Computed values

Nb6PdGa in Pm-3 was studied in MS-B86bl, where its volume equals 17.1 A^3/atom.
Mg2Y2Rh4SnSi3 in P-1 (P-1 configuration, 42% heteroatomic pairs) was studied in r²SCAN, where its volume equals 17.6 A^3/atom.
Within PET-OMAD-S (machine-learned potential), LTO lanthanum copper oxide (biaxially strained by -1% in the (001) plane) (remark: doubtful: it relaxed to a cell whose proportions differ from the given one's by over 8%) is found to have a volume of 13.7 A^3/atom. In the lab, unstrained La2CuO4 (Cmce) shows a volume of 13.63 Å³/atom (diffraction).
VNi7Ge2 in I4/mmm was studied in MACE-MPA-0 (machine-learned potential), where its volume equals 12.7 A^3/atom.
NaMgScI6 in P312 was studied in SevenNet-l3i5+D3(BJ) (machine-learned potential), where its volume equals 35.7 A^3/atom.
Within SevenNet-0 (machine-learned potential), WCrNi6 in Pmm2 (under uniaxial strain of -2% in the [010] direction) is found to have a volume of 11.4 A^3/atom.
Within PET-OMat-S (machine-learned potential), M-type LuTaO4 in C2/c (-0.5% biaxial strain in the (001) plane) is found to have a volume of 11.9 A^3/atom. Measurements on unstrained LuTaO4 (P2/c) find a volume of 11.92 Å³/atom (diffraction).
BNH5I in Cmc21 was studied in rev-vdW-DF2, where its volume equals 12.3 A^3/atom.
Within r²SCAN+SOC, Zr2VGe6 in C222 is found to have a volume of 16.9 A^3/atom.
Cs2InH5 in P4/mmm was studied in GGA-PBEsol, where its volume equals 20.9 A^3/atom.
Within GGA-PBEsol, Bi4GeSe3 in P2/c is found to have a volume of 27.0 A^3/atom.
SrRuTeO6 in P312 was studied in r²SCAN0, where its volume equals 13.9 A^3/atom.
Eu2H3Cl in P-3m1 was studied in HISS, where its volume equals 16.3 A^3/atom.
Within rev-vdW-DF2, Pb5Te2I6 in C2/m is found to have a volume of 39.2 A^3/atom.
Ge3Cl4Br2 in P-3m1 was studied in SCAN+rVV10, where its volume equals 26.4 A^3/atom.
triuranium silicide in I4/mcm was studied in r²SCAN+SOC, where its volume equals 19.1 A^3/atom. As measured, U3Si (I4/mcm) has a volume of 19.77 Å³/atom (diffraction).
Within GGA-PBEsol, Ga2Al8P4Sb5As in C2 (biaxially strained by +1% in the (001) plane) is found to have a volume of 25.0 A^3/atom.
Within GGA-PBEsol, rubidium tetrafluoroaluminate in P4/mbm is found to have a volume of 13.8 A^3/atom. Measurements on it find a volume of 13.84 Å³/atom (diffraction).
Mg3HgS4 in P-43m was studied in HSE, where its volume equals 23.4 A^3/atom.
Within AM05, Pb3GeSn2 in P3m1 is found to have a volume of 36.2 A^3/atom.
CsZn4As3 in P4/mmm was studied in r²SCAN, where its volume equals 23.3 A^3/atom. When it is measured, the volume is 23.08 Å³/atom (200 K, diffraction).
Within HSE, MoCr3Al2C2 in P3m1 is found to have a volume of 11.3 A^3/atom.
PbSrTi2O6 in P4/mmm (at a pressure of 4 GPa) was studied in r²SCAN, where its volume equals 11.9 A^3/atom.
Within PET-OMat-S (machine-learned potential), AlFeNi2C in P4/mmm is found to have a volume of 10.6 A^3/atom.
Within PET-OMat-S (machine-learned potential), Sn2BiGaSe2S3 in Cm is found to have a volume of 27.6 A^3/atom.
Within HSE, Ti3HfCN3 in P4/mmm (under uniaxial strain of +4.5% in the [110] direction) is found to have a volume of 10.4 A^3/atom.
Within r²SCAN, Cu2GaAlSe4 in Aem2 is found to have a volume of 21.8 A^3/atom.
C12H4I4Se2S4 in P-1 was studied in rVV10, where its volume equals 17.8 A^3/atom.
AuAgF6 in P312 was studied in r²SCAN, where its volume equals 14.5 A^3/atom.
Sr2RuCuZn6 in C2/m (+3% biaxial strain in the (001) plane) was studied in HSE, where its volume equals 21.8 A^3/atom.
Within PET-OMAD-S (machine-learned potential), chalcopyrite copper aluminium ditelluride (biaxially strained by -1.5% in the (001) plane) is found to have a volume of 26.7 A^3/atom.
Within DFT-LDA, wurtzite SiGe in P63mc is found to have a volume of 20.7 A^3/atom.